Simulation summary

* 4Hb-tantalum disulphide, (0001)-plane biaxial strain: +1%, cell clamped out of plane: HSE06+D3(BJ) (remark: without LO-TO splitting) top zone-centre optical mode 413 1/cm [measured: unstrained TaS2 (2H, P63/mmc): highest zone-centre phonon = 404 cm⁻¹ (single crystal, 300 K, Raman spectroscopy)]
* rhombohedral lithium gold hydride LiAuH2 [#166], -1.5% [0001] uniaxial strain: PET-MAD-S 1.6 (machine-learned potential) atomic volume 10.6 Å3/atom
* orthorhombic MgZn3SeS2Te [#38]: r2SCAN meta-GGA εs 8.8
* trigonal Ga2AlBAs4 [#156]: HSE06 hybrid DFT compression modulus 82 GPa
* orthorhombic strontium gold zinc silicide Sr2Au2ZnSi5 [#38], uniaxially strained by +1% along [100], zero transverse strain: HSE06 hybrid DFT density of states within about 0.2 eV of the Fermi energy 0.319 states/eV per atom
* tetragonal magnesium mercury selenide MgHg4Se5 [#82]: MACE-MPA-0 (machine-learned potential) modulus of rigidity (Hill average) 13.44 GPa, modulus of elasticity (Hill average) 36.18 GPa, elastic stiffness constant C11 53.16 GPa, elastic stiffness constant C12 29.31 GPa, elastic stiffness constant C13 34.39 GPa, elastic stiffness constant C33 48.76 GPa
* elpasolite K2LiAlH6: r²SCAN+D3(BJ)-ATM εs 8.5
* CoAu2In2 [P3m1]: optPBE-vdW density of states within about 0.2 eV of the Fermi energy 0.799 states/eV per atom, spin polarization around the Fermi energy -46.99 %, maximum local spin moment 1.058 Bohr magnetons